First-principles data

crystal & symmetry & system & theory & V/N [Å3/atom] & lab value \\
\hline
Ta$_4$Pd$_5$Au & Cmmm & - & r2SCAN+rVV10 & 15.9 & - \\
Mg$_5$ZnTeS$_2$Se$_3$ & P1 & - & DFT-LDA & 24.9 & - \\
In$_4$Te$_3$ & R$\bar{3}$m & - & DFT-LDA & 28.9 & In4Te3 (Pnnm): volume 31.62 Å³/atom (diffraction) \\
TaNb2N3 & P4/mmm & - & GGA-PBEsol & 12.5 & - \\
LaGaSe$_2$ & P2$_1$ & - & AM05 & 24.1 & - \\
MoSnO4 & P213 & - & GAM & 18.6 & - \\
GeSi$_4$C$_4$Sn & I$\bar{4}$ & +1.5% uniaxial strain along [001] & PET-OMat-S+D3(BJ) (machine-learned potential) & 13.1 & - \\
Ga & R-3m & - & vdW-DF3-opt2 & 22.2 & Ga (Cmcm): volume 18.68 Å³/atom (257 K, diffraction) \\
VSe & P$\bar{6}$m2 & - & GGA-PBEsol & 15.0 & VSe (P63/mmc): volume 16.59 Å³/atom (diffraction) \\
K$_2$PdSe$_2$ & Immm & - & DFT-LDA & 25.1 & - \\
SnSiO4 & I-4 & at 2.5 GPa & rigid-ion Morse (force field) & 19.1 & - \\
Ti$_2$AgAl$_3$ & Cmmm & -0.75% biaxial strain in the (010) plane & TM & 15.7 & - \\